Crystal & Space group & Case & Functional & Remark & Result & observed \\
\hline
NbCo2Ag & Pm-3m & - & r²SCAN & - & ρ$_{calc}$ 9.587 g/cm³; avg. NN distance r$_{NN}$ 2.547 Å; unit cell dimension a 6.044 Å & - \\
CdI2-type SiS$_{2}$ & - & - & r2SCAN+D3(BJ) & - & ρ$_{calc}$ 2.818 g/cm³; avg. NN distance r$_{NN}$ 2.301 Å; unit cell dimension a 3.275 Å; lattice parameter c 5.850 Å; shortest distance between silicon and a neighbouring atom 2.301 Å & SiS2 (orthorhombic, Ibam): density = 2.02 g/cm³ \\
hexagonal AsCl$_{5}$ & P6$_{3}$/mmc, hexagonal & - & HSE06+D3 & - & ρ$_{calc}$ 2.301 g/cm³; avg. NN distance r$_{NN}$ 2.165 Å; unit cell dimension a 7.351 Å; lattice parameter c 7.776 Å; average As-site bond length (5 nearest neighbors) 2.170 Å & - \\
LiClF & I4/mmm & - & PBEsol & - & ρ$_{calc}$ 2.347 g/cm³; avg. NN distance r$_{NN}$ 1.925 Å; unit cell dimension a 3.121 Å; lattice parameter c 17.84 Å; average Li-site bond length (5 nearest neighbors) 2.142 Å & - \\
rhombohedral ThPb & R$\bar{3}$m, rhombohedral & - & r²SCAN & - & ρ$_{calc}$ 12.01 g/cm³; avg. NN distance r$_{NN}$ 3.465 Å; unit cell dimension a 3.539 Å; lattice parameter c 16.79 Å; shortest distance between lead and a neighbouring atom 3.465 Å & ThPb (tetragonal, related to α-ThSi2, I41/amd): density = 12.51 g/cm³ (X-ray density, X-ray powder diffraction) \\
cubic EuPt$_{4}$Ag & F$\bar{4}$3m, cubic & - & PBEsol & not the ground state & ρ$_{calc}$ 16.27 g/cm³; avg. NN distance r$_{NN}$ 2.806 Å; unit cell dimension a 7.517 Å; average Eu-site bond length (16 nearest neighbors) 3.152 Å & - \\
C18H4Cl4As4S4 & P-1 & - & r2SCAN+D3(BJ) & - & ρ$_{calc}$ 2.422 g/cm³; avg. NN distance r$_{NN}$ 1.455 Å; unit cell dimension a 7.149 Å; length of lattice vector b 8.580 Å; lattice parameter c 9.893 Å; average As-site bond length (2 nearest neighbors) 1.940 Å & - \\
RuRhNiCo & Cmm2 & - & PBEsol & - & ρ$_{calc}$ 10.78 g/cm³; avg. NN distance r$_{NN}$ 2.506 Å; unit cell dimension a 2.664 Å; length of lattice vector b 4.360 Å; lattice parameter c 8.528 Å; average Co-site bond length (10 nearest neighbors) 2.560 Å & - \\
ReSTe & F-43m & +3% uniaxial strain along [110] & r²SCAN & - & ρ$_{calc}$ 8.693 g/cm³; avg. NN distance r$_{NN}$ 2.493 Å; minimum first-shell coordination distance d$_{min}$ of Re 2.328 Å; longest Re–X distance (X = first-shell neighbor) 2.334 Å; mean transverse strain ε$_{trans}$ -0.722 % & - \\
RuNi2AlC & P4/mmm & - & PBEsol & - & ρ$_{calc}$ 7.696 g/cm³; avg. NN distance r$_{NN}$ 2.051 Å; unit cell dimension a 3.755 Å; lattice parameter c 3.940 Å; average Ni-site bond length (2 nearest neighbors) 1.877 Å & - \\
cubic TiCoBi & F$\bar{4}$3m, cubic & - & PBEsol & - & ρ$_{calc}$ 9.963 g/cm³; avg. NN distance r$_{NN}$ 2.576 Å; unit cell dimension a 5.949 Å; average Bi-site bond length (4 nearest neighbors) 2.576 Å & - \\
hexagonal Ti$_{6}$AlPb & P$\bar{6}$m2, hexagonal & - & r²SCAN & - & ρ$_{calc}$ 6.162 g/cm³; avg. NN distance r$_{NN}$ 2.893 Å; unit cell dimension a 5.857 Å; lattice parameter c 4.729 Å; average Pb-site bond length (12 nearest neighbors) 2.925 Å & - \\
tetragonal RhCo$_{2}$Fe$_{9}$ & P4/mmm, tetragonal & - & PBEsol & - & ρ$_{calc}$ 9.838 g/cm³; avg. NN distance r$_{NN}$ 2.405 Å; unit cell dimension a 3.442 Å; lattice parameter c 10.30 Å; average Fe-site bond length (12 nearest neighbors) 2.432 Å & - \\
triclinic Mg$_{2}$HfTiN$_{4}$ & P1, triclinic & - & HSE06 & - & ρ$_{calc}$ 6.588 g/cm³; unit cell dimension a 6.177 Å; length of lattice vector b 6.187 Å; lattice parameter c 6.904 Å & - \\
3C-Ag & - & - & PBEsol & - & ρ$_{calc}$ 10.75 g/cm³; avg. NN distance r$_{NN}$ 2.867 Å; unit cell dimension a 4.054 Å; average Ag-site bond length (12 nearest neighbors) 2.867 Å & density = 10.5 g/cm³ (pure), a = 4.08 Å (photographic X-ray diffraction) \\
monoclinic NiAgMn$_{3}$ & Cm, monoclinic & - & PBEsol & - & ρ$_{calc}$ 8.167 g/cm³; avg. NN distance r$_{NN}$ 2.492 Å; unit cell dimension a 9.418 Å; length of lattice vector b 2.934 Å; lattice parameter c 6.608 Å; β angle of the conventional unit cell 132.4 deg & - \\
tetragonal Fe$_{9}$Co$_{2}$Pd & P4/mmm, tetragonal & - & PBEsol & - & ρ$_{calc}$ 8.787 g/cm³; avg. NN distance r$_{NN}$ 2.441 Å; unit cell dimension a 4.004 Å; lattice parameter c 8.568 Å; average Pd-site bond length (14 nearest neighbors) 2.662 Å & - \\
tetragonal B$_{2}$Al$_{4}$P$_{3}$Sb$_{3}$ & P$\bar{4}$m2, tetragonal & - & r²SCAN & - & ρ$_{calc}$ 3.828 g/cm³; avg. NN distance r$_{NN}$ 2.324 Å; unit cell dimension a 3.864 Å; lattice parameter c 17.07 Å; average B-site bond length (4 nearest neighbors) 2.264 Å & - \\
tetragonal Ti$_{2}$CrIr$_{2}$NiAl$_{2}$ & P$\bar{4}$m2, tetragonal & - & PBEsol & - & ρ$_{calc}$ 9.965 g/cm³; avg. NN distance r$_{NN}$ 2.580 Å; unit cell dimension a 4.234 Å; lattice parameter c 5.994 Å; average Al-site bond length (8 nearest neighbors) 2.594 Å & - \\
hexagonal U$_{2}$NiHgSn$_{2}$ & P$\bar{6}$m2, hexagonal & - & PBEsol & - & ρ$_{calc}$ 13.09 g/cm³; avg. NN distance r$_{NN}$ 2.753 Å; unit cell dimension a 4.918 Å; lattice parameter c 5.892 Å; average Hg-site bond length (11 nearest neighbors) 3.103 Å & - \\
tetragonal LiHg$_{2}$GaTe$_{4}$ & I$\bar{4}$2m, tetragonal & - & r²SCAN & - & ρ$_{calc}$ 6.269 g/cm³; avg. NN distance r$_{NN}$ 2.705 Å; unit cell dimension a 6.482 Å; lattice parameter c 12.46 Å; average Li-site bond length (4 nearest neighbors) 2.774 Å & - \\
rhombohedral Zr$_{3}$PO & R3c, rhombohedral & ordered, space group R3, 100% unlike pairs & r²SCAN & - & ρ$_{calc}$ 6.082 g/cm³; avg. NN distance r$_{NN}$ 2.292 Å & - \\
Sn3VS3Se5 & P3m1 & - & rev-vdW-DF2 & - & ρ$_{calc}$ 5.504 g/cm³; avg. NN distance r$_{NN}$ 2.681 Å; unit cell dimension a 3.678 Å; lattice parameter c 23.13 Å; average Sn-site bond length (6 nearest neighbors) 2.753 Å & - \\
Hf3Ir & Pm-3n & - & r²SCAN & - & ρ$_{calc}$ 15.88 g/cm³; avg. NN distance r$_{NN}$ 2.748 Å; unit cell dimension a 5.339 Å; average Hf-site bond length (14 nearest neighbors) 3.103 Å & - \\
monoclinic Mo$_{2}$WGa$_{3}$O$_{12}$ & C2/m, monoclinic & - & r²SCAN & - & ρ$_{calc}$ 6.742 g/cm³; avg. NN distance r$_{NN}$ 1.914 Å; unit cell dimension a 8.687 Å; length of lattice vector b 6.791 Å; lattice parameter c 7.069 Å; β angle of the conventional unit cell 113.4 deg & - \\
trigonal TiWAl$_{10}$ & P312, trigonal & - & r²SCAN & - & ρ$_{calc}$ 4.476 g/cm³; avg. NN distance r$_{NN}$ 2.757 Å; unit cell dimension a 4.895 Å; lattice parameter c 8.966 Å; average Ti-site bond length (12 nearest neighbors) 2.811 Å & - \\
Zr3NbFe2 & P4/mmm & - & r²SCAN & - & ρ$_{calc}$ 7.640 g/cm³; avg. NN distance r$_{NN}$ 2.788 Å; unit cell dimension a 3.180 Å; lattice parameter c 10.28 Å; mean first-shell distance at the Zr site 2.745 Å & - \\
Hf2RhHg3 & P4mm & - & r²SCAN & - & ρ$_{calc}$ 14.75 g/cm³; avg. NN distance r$_{NN}$ 2.895 Å; unit cell dimension a 3.311 Å; lattice parameter c 10.90 Å; average Hg-site bond length (10 nearest neighbors) 3.091 Å & - \\
tetragonal Ba$_{2}$In$_{2}$P$_{2}$O & I4/mmm, tetragonal & - & r²SCAN & - & ρ$_{calc}$ 5.457 g/cm³; avg. NN distance r$_{NN}$ 2.652 Å; unit cell dimension a 4.662 Å; lattice parameter c 16.30 Å; average In-site bond length (2 nearest neighbors) 2.331 Å & - \\
trigonal Ti$_{2}$VSSe$_{5}$ & P3m1, trigonal & - & r2SCAN+D3(BJ) & - & ρ$_{calc}$ 5.081 g/cm³; avg. NN distance r$_{NN}$ 2.498 Å; unit cell dimension a 3.476 Å; lattice parameter c 17.92 Å; average Ti-site bond length (6 nearest neighbors) 2.533 Å & - \\
tetragonal TaCo & P4/mmm, tetragonal & - & r²SCAN & - & ρ$_{calc}$ 14.40 g/cm³; avg. NN distance r$_{NN}$ 2.658 Å; unit cell dimension a 2.783 Å; lattice parameter c 3.573 Å; average Co-site bond length (12 nearest neighbors) 2.699 Å & - \\
Na2LuScTe4 & P2/m & - & PBEsol & - & ρ$_{calc}$ 5.569 g/cm³; avg. NN distance r$_{NN}$ 3.006 Å; unit cell dimension a 7.331 Å; length of lattice vector b 4.238 Å; lattice parameter c 7.842 Å; β angle of the conventional unit cell 108.2 deg & - \\